Within PBE, orthorhombic AlInAsP (#25) (-2% uniaxial strain along [100]) is found to have a length of lattice vector a of 4.025 angstrom, a b of 4.139 angstrom, a lattice constant c of 5.903 angstrom, a ρ of 4.182 g/cm³, an average nearest-neighbor distance of 2.467 angstrom and a minimum first-shell distance around As of 2.484 angstrom.
Within PBEsol, In6GaTe6Se (R3m) (+1% biaxial strain in the (0001) plane) is found to have a length of lattice vector a of 4.332 angstrom, a lattice constant c of 72.73 angstrom, a ρ of 6.756 g/cm³, an average nearest-neighbor distance of 3.020 angstrom, a minimum first-shell distance around Se of 2.882 angstrom and a maximum first-shell Se–neighbour separation r_max of 2.894 angstrom.
Within PBEsol, rhombohedral MnTaB4 (#160) (+2% biaxial strain in the (0001) plane) is found to have a length of lattice vector a of 3.055 angstrom, a lattice constant c of 19.88 angstrom, a ρ of 8.655 g/cm³, an average nearest-neighbor distance of 1.926 angstrom, a minimum first-shell distance around B of 1.764 angstrom and a maximum first-shell B–neighbour separation r_max of 2.036 angstrom.
monoclinic Ni6CoMn (#12) (-1% biaxial strain in the (001) plane) was studied in PBE, where its length of lattice vector a equals 7.844 angstrom, its b equals 3.515 angstrom, its lattice constant c equals 7.157 angstrom, its ρ equals 8.761 g/cm³, its average nearest-neighbor distance equals 2.474 angstrom and its minimum first-shell distance around Co equals 2.480 angstrom.
D019 Ti3Sn (P63/mmc) (at 9 GPa) was studied in PBEsol, where its length of lattice vector a equals 5.711 angstrom, its lattice constant c equals 4.607 angstrom, its ρ equals 6.694 g/cm³, its average nearest-neighbor distance equals 2.821 angstrom, its minimum first-shell distance around Sn equals 2.847 angstrom and its maximum first-shell Sn–neighbour separation r_max equals 2.856 angstrom. Experimentally, Ti3Sn (D0_19, P63/mmc) at ambient pressure has a = 5.92, c = 4.76 Å. Experimentally, Ti3Sn (P63/mmc) at ambient pressure has a density of 6 g/cm³.
Within PBEsol, tetragonal ZnCd2Pt (#123) (+1% uniaxial strain along [001]) is found to have a length of lattice vector a of 3.466 angstrom, a lattice constant c of 5.717 angstrom, a ρ of 11.74 g/cm³, an average nearest-neighbor distance of 2.833 angstrom, a minimum first-shell distance around Pt of 2.830 angstrom and a maximum first-shell Pt–neighbour separation r_max of 2.858 angstrom.
Within PBEsol, tetragonal ferrous fluoride (FeF2) (#136) is found to have a length of lattice vector a of 4.638 angstrom, a lattice constant c of 3.301 angstrom, a ρ of 4.389 g/cm³ and an average nearest-neighbor distance of 1.971 angstrom. Experimentally, FeF2 (P42/mnm) has a = 4.69, c = 3.31 Å (rutile) and a density of 4.28 g/cm³ (rutile).
monoclinic SnTiZr2Te8 (#10) was studied in PBE, where its length of lattice vector a equals 6.856 angstrom, its b equals 8.075 angstrom, its lattice constant c equals 6.957 angstrom, its ρ equals 5.906 g/cm³, its average nearest-neighbor distance equals 2.845 angstrom and its β (conventional cell) equals 90.74 °.
rhombohedral silver ferrite (AgFeO2) (#166) (+1.5% uniaxial strain along [1-100]) was studied in PBEsol, where its length of lattice vector a equals 2.846 angstrom, its lattice constant c equals 18.77 angstrom, its ρ equals 7.490 g/cm³, its average nearest-neighbor distance equals 1.966 angstrom, its minimum first-shell distance around Ag equals 2.136 angstrom and its maximum first-shell Ag–neighbour separation r_max equals 2.136 angstrom. In the lab, unstrained AgFeO2 (delafossite, R-3m) shows a = 3.039, c = 18.59 Å (powder, Guinier camera XRD) and a density of 6.39 g/cm³ (single crystal, Berman balance in toluene).
Within PBEsol, orthorhombic TiZr5N6 (#47) is found to have a length of lattice vector a of 3.178 angstrom, a b of 4.508 angstrom, a lattice constant c of 9.560 angstrom, a ρ of 7.128 g/cm³ and an average nearest-neighbor distance of 2.229 angstrom.
Within PBEsol, hexagonal TaSiC2 (#186) is found to have a length of lattice vector a of 3.190 angstrom, a lattice constant c of 11.05 angstrom, a ρ of 7.949 g/cm³, an average nearest-neighbor distance of 1.956 angstrom, a minimum first-shell distance around C of 1.924 angstrom and a maximum first-shell C–neighbour separation r_max of 2.154 angstrom.
hexagonal ReWS2Te2 (#187) (at 6 GPa) was studied in PBE+D3(BJ), where its length of lattice vector a equals 3.187 angstrom, its lattice constant c equals 12.57 angstrom, its ρ equals 10.36 g/cm³, its average nearest-neighbor distance equals 2.550 angstrom and its mean distance d_avg of the 6 nearest atoms from the Re site equals 2.691 angstrom.
orthorhombic CoDyGe (#62) was studied in PBE, where its length of lattice vector a equals 6.920 angstrom, its b equals 4.249 angstrom and its lattice constant c equals 7.126 angstrom.
orthorhombic CdCr10CaBa2 (#71) was studied in PBE, where its length of lattice vector a equals 4.005 angstrom, its b equals 11.19 angstrom and its lattice constant c equals 13.35 angstrom.
rhombohedral ordered Ge0.4Si0.6 (#160) was studied in PBE, where its length of lattice vector a equals 3.941 angstrom, its lattice constant c equals 48.28 angstrom, its ρ equals 3.521 g/cm³ and its average nearest-neighbor distance equals 2.398 angstrom.
Within PBE, silicon (Si) (at 3 GPa) is found to have a length of lattice vector a of 5.411 angstrom, a ρ of 2.354 g/cm³, an average nearest-neighbor distance of 2.343 angstrom and a mean distance d_avg of the 4 nearest atoms from the Si site of 2.343 angstrom. As measured, Si (Fd-3m) at ambient pressure has a = 5.43 Å (298 K) and a density of 2.33 g/cm³ (bulk).
trigonal HfKCsF6 (#156) (+2.4% biaxial strain in the (0001) plane) was studied in PBEsol, where its length of lattice vector a equals 6.315 angstrom, its lattice constant c equals 4.759 angstrom, its ρ equals 4.692 g/cm³, its average nearest-neighbor distance equals 2.196 angstrom, its minimum first-shell distance around Cs equals 3.032 angstrom and its maximum first-shell Cs–neighbour separation r_max equals 3.173 angstrom.
Within PBE, HfNi12Ga3 (P4/mmm) is found to have a length of lattice vector a of 3.633 angstrom and a lattice constant c of 14.28 angstrom.
trigonal Al5GaN6 (#157) (-1% biaxial strain in the (11-20) plane) was studied in PBE, where its length of lattice vector a equals 5.410 angstrom, its lattice constant c equals 5.011 angstrom, its ρ equals 3.745 g/cm³, its average nearest-neighbor distance equals 1.898 angstrom, its minimum first-shell distance around N equals 1.885 angstrom and its maximum first-shell N–neighbour separation r_max equals 1.971 angstrom.
Within PBEsol, cubic HgCs2Se (#225) is found to have a length of lattice vector a of 8.457 angstrom, a ρ of 5.989 g/cm³ and an average nearest-neighbor distance of 3.662 angstrom.
Heusler AlRu2Nb (at 4.5 GPa) was studied in PBEsol, where its length of lattice vector a equals 6.087 angstrom, its ρ equals 9.482 g/cm³, its average nearest-neighbor distance equals 2.636 angstrom, its minimum first-shell distance around Ru equals 2.636 angstrom, its maximum first-shell Ru–neighbour separation r_max equals 2.636 angstrom and its relative volume change equals -1.712 %. As measured, AlRu2Nb (Fm-3m) at ambient pressure has a = 6.15 Å (295 K, powder X-ray diffraction).
Within r2SCAN, SiGeO4 (P1) is found to have a length of lattice vector a of 4.984 angstrom, a b of 7.197 angstrom, a lattice constant c of 7.260 angstrom, a ρ of 2.537 g/cm³, an average nearest-neighbor distance of 1.647 angstrom and a minimum first-shell distance around Si of 1.607 angstrom.
tetragonal Ni5Pd4Fe2Mn (#99) was studied in PBEsol, where its length of lattice vector a equals 3.711 angstrom, its lattice constant c equals 10.69 angstrom, its ρ equals 9.992 g/cm³, its average nearest-neighbor distance equals 2.532 angstrom, its minimum first-shell distance around Fe equals 2.426 angstrom and its maximum first-shell Fe–neighbour separation r_max equals 2.639 angstrom.
Within PBEsol, anatase TiO2 (I41/amd) (at 9 GPa) is found to have a length of lattice vector a of 3.752 angstrom, a lattice constant c of 9.221 angstrom, a ρ of 4.087 g/cm³, an average nearest-neighbor distance of 1.908 angstrom and a mean distance d_avg of the 6 nearest atoms from the Ti site of 1.924 angstrom. In experiments on TiO2 (anatase, I41/amd) at ambient pressure, a = 3.776, c = 9.486 Å and the density is 3.9 g/cm³.